## tI16-B2CO
DFT-PBEsol results
cell volume per atom: 6 A^3/atom

## NbRh3 [P63/mmc]
MACE-MPA-0 (machine-learned potential) results
cell volume per atom: 15 A^3/atom
measured: NbRh3 (Pm-3m): volume = 14.43 Å³/atom (diffraction)

## cubic MnAl [Pm-3m]
MS1 results
remark: doubtful
cell volume per atom: 14 A^3/atom

## hexagonal Ti3GaN2 [P6_3/mmc], external pressure of 7.5 GPa
HISS results
cell volume per atom: 11 A^3/atom

## orthorhombic Ta3VCo2 [Fmm2], +1% [001] uniaxial strain
MACE-MPA-0 (machine-learned potential) results
cell volume per atom: 15 A^3/atom

## tetragonal SrNbNO2 [P4mm]
DFT-r2SCAN results
cell volume per atom: 14 A^3/atom

## trigonal ZnAl2GeO6 [P-3m1]
r2SCAN+D3(BJ) results
cell volume per atom: 10 A^3/atom

## rhombohedral Ge3Te4 [R-3m], external pressure of 3 GPa
rev-vdW-DF2 results
cell volume per atom: 26 A^3/atom

## monoclinic InGaAl2BSb5 [Cm]
DFT-HSE06 results
cell volume per atom: 28 A^3/atom

## orthorhombic Mo2Co3Al [Cmmm], external pressure of 2 GPa
DFT-r2SCAN results
cell volume per atom: 12 A^3/atom

## Ca2WInO6 [Fm-3m], at 2 GPa
TM results
cell volume per atom: 13 A^3/atom

## orthorhombic Co2Pt2NiAl5 [Amm2]
MACE-MPA-0 (machine-learned potential) results
cell volume per atom: 13 A^3/atom

## trigonal LaIrNbO6 [P-31c]
DFT-r2SCAN results
cell volume per atom: 14 A^3/atom

## ramsdellite TiO2, -1.2% [001] uniaxial strain
PET-OMat-S (machine-learned potential) results
cell volume per atom: 12 A^3/atom
measured: unstrained TiO2 (Pnma): volume = 11.43 Å³/atom (diffraction)

## cubic CsGaCl3 [Fm-3m]
DFT-r2SCAN results
cell volume per atom: 29 A^3/atom

## monoclinic ZnNbVO6 [Cm], +2% [100] uniaxial strain
DFT-r2SCAN results
cell volume per atom: 12 A^3/atom

## Ca3Ag4In2 [C2/m], +2.4% uniaxial strain along [100]
DFT-r2SCAN results
cell volume per atom: 25 A^3/atom

## AgSnBi [P4/nmm]
SevenNet-0 (machine-learned potential) results
cell volume per atom: 28 A^3/atom

## tetragonal ScInGa2N4 [P4/mmm]
DFT-r2SCAN results
cell volume per atom: 11 A^3/atom

## ZnCN2 [R-3m], +2% uniaxial strain along [1-100]
vdW-DF2 results
cell volume per atom: 12 A^3/atom
measured: unstrained ZnCN2 (I-42d): volume = 13.16 Å³/atom (293 K, diffraction)

## TaGeNi12Ga2 [I4/mmm], -4.5% biaxial strain in the (001) plane
DFT-PBEsol results
cell volume per atom: 11 A^3/atom

## orthorhombic Ca2PdPt5Al4 [Cmmm]
DFT-r2SCAN results
cell volume per atom: 18 A^3/atom

## orthorhombic Sc2TaNbO8 [Pnc2], external pressure of 16 GPa
DFT-r2SCAN results
cell volume per atom: 11 A^3/atom

## tetragonal Nb8Mn [I4/mmm]
DFT-PBEsol results
cell volume per atom: 17 A^3/atom

## RhIn3 [P42/mnm], at 4 GPa
DFT-PBEsol results
cell volume per atom: 21 A^3/atom

## Mg2PbHg4Se7 [R3m], at 2 GPa
DFT-r2SCAN results
cell volume per atom: 29 A^3/atom

## Nb5Pb [Cmmm]
PET-MAD-S 1.6 (machine-learned potential) results
cell volume per atom: 19 A^3/atom

## monoclinic MoSe2 [C2/m], external pressure of 2 GPa
rVV10 results
cell volume per atom: 21 A^3/atom

## trigonal HfMoCN [P3m1]
MACE-MPA-0 (machine-learned potential) results
cell volume per atom: 12 A^3/atom

## tetragonal P3Cl14Br [I4/m]
DFT-PBEsol results
cell volume per atom: 26 A^3/atom

## hexagonal NbC [P-6m2]
BEEF-vdW results
cell volume per atom: 12 A^3/atom
measured: NbC (Fm-3m): volume = 11.16 Å³/atom (diffraction)

## HfIr [P4/mmm]
SCAN results
cell volume per atom: 17 A^3/atom